| formula | space group | system | method | result | observed |
|---|---|---|---|---|---|
| SbTeI | C2/m | - | r2SCAN+rVV10 with independent particles and HSE06's gap, at long wavelengths | independent-particle birefringence Δn in the long-wavelength limit 0.597; index of refraction n(λ → ∞) at the independent-particle level 3.43 | - |
| Ti3AuN | Pm-3m, cubic | - | r2SCAN+rVV10 | maximum local magnetic moment 0.25 Bohr magnetons; magnetic polarization J 0.20 T; absolute DOS spin polarization at EF 64 %; magnetic energy difference ΔE = E_other − EFM (lowest-energy other order) 8 meV per magnetic atom | - |
| Rb2TlSbI6 | I4/m, tetragonal | - | r2SCAN+rVV10 | formation energy per atom -1.0 eV per atom | - |
| BAsO3 | Cc | - | hybrid DFT (HSE06) | calculated band-gap energy 5.9 eV | - |
| KAg2PS4 | I-42m | - | DFT (r2SCAN) | magnetic moment per atom 0.0 μB per atom | - |
| BN | F-43m | carriers: holes | full matrix elements in PBEsol, on HSE06's bands | μh from full matrix elements 390 cm2/V·s | - |
| LiBaSb | P6_3/mmc, hexagonal | - | DFT (r2SCAN) | volume 32 Å3/atom | volume = 31.22 Å³/atom (293 K, diffraction) |
| tetragonal SnF2 | - | - | DFT (r2SCAN) | formation energy per atom -2.4 eV per atom | SnF2 (C2/c): formation enthalpy = -648.5 kJ/mol (298.15 K) |
| Tl2Hg3Se4 | C2/c | - | r2SCAN+rVV10 | calculated Eg (direct) 1.42 eV | optical gap = 1.57 eV (at an unstated temperature) |
| ScNb3C4 | Pm-3m | - | DFT (r2SCAN) | signed spin polarisation of the current (majority +, minority −) 0.0 %; lowest Drude plasma frequency in any crystal direction 5.77 eV; plasma frequency maximized over polarization directions 5.77 eV; average ρλ product 10.7 10⁻¹⁶ Ω m²; ρ × λ (best axis) 10.7 10⁻¹⁶ Ω m²; (ρλ)_max (worst axis) 10.7 10⁻¹⁶ Ω m² | - |
| ordered Mg0.25Hg0.75 | Pm-3m, cubic | - | DFT (r2SCAN) | formation energy per atom -0.1 eV per atom | - |
| NaSbTeO6 | P312, trigonal | - | DFT (r2SCAN) | crystallographic density Dx 5.06 g/cc; ΔE vs. competing phases -51 meV atom⁻¹; cohesive energy Ec 4.01 eV per atom | - |